Computed values

| Crystal | Space group | System | lab value | Functional | Remark | Result |
|---|---|---|---|---|---|---|
| Ga4TeSSe2 | - | sheet | - | DFT-PBEsol | - | mean distance to the nearest neighbour 2.437 Å; height between the outermost atoms 4.993 Å; lattice constant a 3.785 Å; lattice constant b 6.528 Å; mean distance from the Ga site to its 4 nearest neighbours 2.468 Å |
| Mo3S3Se5W | P3m1, trigonal | biaxial ε_∥ = -1.2%, (0001) plane | - | PBE+D3(BJ) | - | lattice constant a 3.188 Å; lattice constant c 25.09 Å; density 7.238 g/cm³; mean distance to the nearest neighbour 2.459 Å; shortest distance from S to its first shell of neighbours 2.399 Å; longest distance from S to its first shell of neighbours 2.408 Å |
| scheelite-type KO4Tc | - | at p = 3 GPa | KO4Tc (I41/a) at ambient pressure: volume 16.99 Å³/atom (diffraction) | DFT (LDA) | - | volume 14.2 Å³/atom |
| Ca4FeTaO8 (calcium iron tantalum oxide) | Cmmm, orthorhombic | - | - | DFT-PBEsol | - | largest spin moment on one atom 0.917 μB |
| Cs3CrF6 (cesium chromium fluoride) | Fm-3m, cubic | - | - | PBE+U | - | volume 22.1 Å³/atom |
| NaNbS2 (sodium niobium sulfide) | P63/mmc, hexagonal | biaxial ε_∥ = -3.6%, (10-10) plane | unstrained NaNbS2 (P63/mmc): a = 3.366, c = 14.52 Å (diffraction) | DFT-PBE | - | lattice constant c 13.75 Å; density 4.361 g/cm³; mean distance to the nearest neighbour 2.541 Å; shortest distance from Nb to its first shell of neighbours 2.479 Å; longest distance from Nb to its first shell of neighbours 2.520 Å; strain normal to the (10-10) plane 2.163 % |
| F3O4PSn3 | R3, rhombohedral | biaxial ε_∥ = +1%, (0001) plane | - | DFT-PBE | doubtful | hole mass (harmonic mean over directions) 4.360 m_e |
| greenockite (CdS) | - | -1.6% axial strain in the [11-20] direction | unstrained CdS (hexagonal, P63mc): band gap 2.42 eV | PBE0 | - | computed band gap 2.68 eV |
| intermetallic GaAl | Pm-3m, cubic | - | - | DFT (LDA) | doubtful: it includes the strain energy of another functional's geometry | energy relative to the Cmmm structure 53.83 meV/atom |
| intermetallic Co2NiAl | I4/mmm, tetragonal | [100], [001] shear strain component = +1.5% | - | DFT-PBEsol | - | density of states within about 0.2 eV of the Fermi level 1.162 states/eV per atom; mean Fermi velocity 2.282 10⁵ m/s; spin polarisation near the Fermi level -63.84 %; largest spin moment on one atom 1.175 μB; energy relative to the unstrained cell 1.061 meV/atom; shear stress 2.060 GPa |
| ilmenite-type LiNbO3 | - | - | - | DFT-PBE | - | hole mass (harmonic mean over directions) 1.893 m_e |
| zinc-blende HgSe | - | - | band gap 0.0 eV (zero-gap material) | PBE0 | - | computed smallest direct gap 0.660 eV |
| NbNiAl2 | I-4m2 | - | - | DFT-PBEsol | - | computed band gap 0.00 eV |
| Hf3Zr3O2 (hafnium zirconium oxide) | C2, monoclinic | (001) plane strained biaxially by +2%, remaining dimensions unchanged | - | DFT-PBEsol | - | density of states within about 0.2 eV of the Fermi level 0.682 states/eV per atom; energy relative to the unstrained cell 14.00 meV/atom; mean in-plane stress, positive in tension 6.477 GPa |
| B2Te5 | I4/m, tetragonal | - | - | RPBE | - | lowest optical phonon at the zone centre (negative if imaginary) 68.54 cm⁻¹ |
| MgSe3Te3Zn5 | P3m1, trigonal | lattice fixed to that of CdZn5Se3Te3 | - | DFT-PBEsol | - | shear modulus (Hill average) 20.92 GPa; Young's modulus (Hill average) 55.19 GPa; elastic constant C11 80.63 GPa; elastic constant C12 36.87 GPa; elastic constant C13 30.14 GPa |
| Na2O3Si | Cmc21, orthorhombic | - | formation enthalpy -1554.9 kJ/mol (298 K) | DFT-PBEsol | - | formation energy -2.41 eV/atom |
| MnAlF5 (manganese aluminum fluoride) | Cmcm, orthorhombic | AFM stacking of FM (001) layers | MnAlF5 (Ama2): density 3.52 g/cm³ (pycnometry); MnAlF5 (Cmcm): a = 3.584, b = 9.854, c = 9.537 Å (diffraction, on the paper's own axes) | DFT-PBEsol | - | lattice constant a 3.616 Å; lattice constant b 9.914 Å; lattice constant c 9.566 Å; density 3.427 g/cm³; mean distance to the nearest neighbour 1.840 Å |
| CoPt3Si4 (cobalt platinum silicide) | Pm, monoclinic | biaxial ε_∥ = +1%, (001) plane | - | DFT-r2SCAN | - | density of states within about 0.2 eV of the Fermi level 0.255 states/eV per atom; energy relative to the unstrained cell 2.979 meV/atom; mean in-plane stress, positive in tension 3.319 GPa |
| LiZnSb (lithium zinc antimonide) | P63mc, hexagonal | -1.2% axial strain in the [010] direction | - | DFT (LDA) | - | volume 18.8 Å³/atom |
| intermetallic LuYOsMg | F-43m, cubic | - | - | DFT-PBEsol | - | computed band gap 0.00 eV |
| SnPbS2 (tin lead sulfide) | P4/mmm, tetragonal | [110], [001] shear strain component = +4.5% | - | MACE-MPA-0 (machine-learned potential) | without LO-TO splitting | highest zone-center phonon 129 cm-1 |
| intermetallic Fe3CoPt3Ni5 | Pmm2, orthorhombic | biaxial ε_∥ = -2.25%, (001) plane | - | EAM (force field) | - | energy relative to the unstrained cell 5.562 meV/atom; mean in-plane stress, positive in tension -3.642 GPa |
| intermetallic TaNb3Co8 | P3m1, trigonal | AFM stacking of FM (11-20) layers | - | DFT-PBEsol | - | density 10.57 g/cm³; mean distance to the nearest neighbour 2.471 Å |